{"formula": "SnHf₂S₃Se₃", "sg": "#156", "case": "(0001) plane strained biaxially by +3%", "xc": "HSE06+D3(BJ)", "calculated direct gap E_g,dir [eV]": 1.935, "strain-induced change in total energy [meV atom⁻¹]": 19.25, "average in-plane normal stress (+ tensile, − compressive) [GPa]": 4.487}
{"formula": "Sn₃ZrS₇Se", "sg": "#156", "xc": "optB88-vdW", "calculated direct gap E_g,dir [eV]": 1.131}
{"formula": "Al₂GaN₃", "sg": "#164", "case": "pressurized to 4 GPa", "xc": "mBJ", "calculated direct gap E_g,dir [eV]": 5.479, "measured": "Al2GaN3 (alloy, P63mc): band gap 4.87 eV (film, optical transmittance and reflectance)"}
{"formula": "B1 ZnO", "case": "under uniaxial strain of -0.5% in the [001] direction", "xc": "r2SCAN50", "calculated direct gap E_g,dir [eV]": 7.865, "strain-induced change in total energy [meV atom⁻¹]": 0.140, "σ (uniaxial, tension positive) [GPa]": -0.968, "measured": "unstrained ZnO (P63mc): band gap 3.37 eV (powder, 10 K, photoluminescence)"}
{"formula": "Ba2ZnO3", "sg": "Cmc21", "xc": "HSE", "calculated direct gap E_g,dir [eV]": 3.427}
{"formula": "Cd₃Be₂STe₄", "sg": "#44", "case": "pressurized to 6 GPa", "xc": "PBEsol+D3(BJ)", "calculated direct gap E_g,dir [eV]": 1.088}
{"formula": "W₂Y₂O₉", "sg": "#2", "xc": "GGA-PBEsol", "calculated direct gap E_g,dir [eV]": 3.010}
{"formula": "Mg₂BaN₂", "sg": "#164", "case": "pressurized to 12 GPa", "xc": "r2SCAN0", "calculated direct gap E_g,dir [eV]": 3.075}
{"formula": "CdMg₂O₃", "sg": "#15", "xc": "HSEsol", "calculated direct gap E_g,dir [eV]": 3.273}
{"formula": "beta-Lu₂Si₂O₇", "case": "pressurized to 8 GPa", "xc": "PBE0-1/3", "calculated direct gap E_g,dir [eV]": 8.269, "measured": "Lu2Si2O7 (C2/m) at ambient pressure: optical gap 7.15 eV (10 K, exciton peak in synchrotron VUV luminescence excitation)"}
{"formula": "Rb3AuSeS", "sg": "R3c", "xc": "TPSSh", "calculated direct gap E_g,dir [eV]": 3.081}
{"formula": "In₅P₄Sb", "sg": "#82", "xc": "rMGGAC", "calculated direct gap E_g,dir [eV]": 1.542}
{"formula": "TiAg₂MgS₄", "sg": "#121", "xc": "B3PW91", "calculated direct gap E_g,dir [eV]": 2.814}
{"formula": "AlGa₃In₃As₇", "sg": "#160", "xc": "HSE", "calculated direct gap E_g,dir [eV]": 0.659}
{"formula": "BaCaMgTe3", "sg": "Cmcm", "case": "+3% biaxial strain in the (100) plane", "xc": "HSE", "calculated direct gap E_g,dir [eV]": 2.489}
{"formula": "Mg₅SrP₄", "sg": "#164", "xc": "r²SCAN", "calculated direct gap E_g,dir [eV]": 2.389}
{"formula": "Zn6S5Te", "sg": "Cm", "case": "+2% uniaxial strain along [010], other dimensions held", "xc": "HSE", "calculated direct gap E_g,dir [eV]": 1.873, "strain-induced change in total energy [meV atom⁻¹]": 3.097, "σ (uniaxial, tension positive) [GPa]": 2.284}
{"formula": "ZnMg₂C₃N₆", "sg": "#12", "case": "pressurized to 8 GPa", "xc": "HSEsol", "calculated direct gap E_g,dir [eV]": 4.719}
{"formula": "InSc₆N₇", "sg": "#71", "xc": "HSE", "calculated direct gap E_g,dir [eV]": 1.536}
{"formula": "CaSrSb", "sg": "#139", "xc": "WC", "remark": "doubtful: the gap is so narrow that the bands may be crossed or inverted", "calculated direct gap E_g,dir [eV]": 0.186}
{"formula": "MgCdS₂", "sg": "#160", "xc": "AM05+U", "calculated direct gap E_g,dir [eV]": 1.780}
{"formula": "NaYSTe", "sg": "#160", "case": "in the YInSTe lattice", "xc": "HSE", "calculated direct gap E_g,dir [eV]": 2.427}
{"formula": "ZrMgTeO₆", "sg": "#149", "xc": "rSCAN", "calculated direct gap E_g,dir [eV]": 3.185}
{"formula": "Al₂O₃", "sg": "#148", "xc": "GW (G0W0@HSE06)", "calculated direct gap E_g,dir [eV]": 9.476, "measured": "Al2O3 (sapphire, R-3c): band gap 9.0 eV"}
{"formula": "ZrPdGe", "sg": "F-43m", "case": "on the lattice of TiPdGe", "xc": "HSE", "calculated direct gap E_g,dir [eV]": 1.769}
{"formula": "CdBa₂B₂O₆", "sg": "#12", "xc": "RS-DDH", "calculated direct gap E_g,dir [eV]": 6.191}
{"formula": "NiScLiSi", "sg": "#216", "case": "+2.4% biaxial strain parallel to (001), zero out-of-plane strain", "xc": "rev-vdW-DF2", "calculated direct gap E_g,dir [eV]": 0.974}
{"formula": "In₇PAs₆", "sg": "#160", "case": "under uniaxial strain of -2% in the [112̄0] direction", "xc": "HISS", "calculated direct gap E_g,dir [eV]": 0.858, "strain-induced change in total energy [meV atom⁻¹]": 3.259, "σ (uniaxial, tension positive) [GPa]": -1.917}
{"formula": "KAsF6", "sg": "R-3", "xc": "mTASK", "remark": "doubtful: the cell may not be fully relaxed", "calculated direct gap E_g,dir [eV]": 8.236}
{"formula": "Al₃NPAs", "sg": "#44", "case": "under uniaxial strain of -1% in the [010] direction", "xc": "HSE", "calculated direct gap E_g,dir [eV]": 1.126}
{"formula": "SrCa3S4", "sg": "P4/mmm", "case": "+1.5% uniaxial strain along [110], other dimensions held", "xc": "DD-r2SCANH", "calculated direct gap E_g,dir [eV]": 4.222}
{"formula": "NaLa2C3O9F", "sg": "P-6m2", "xc": "HISS", "calculated direct gap E_g,dir [eV]": 7.052}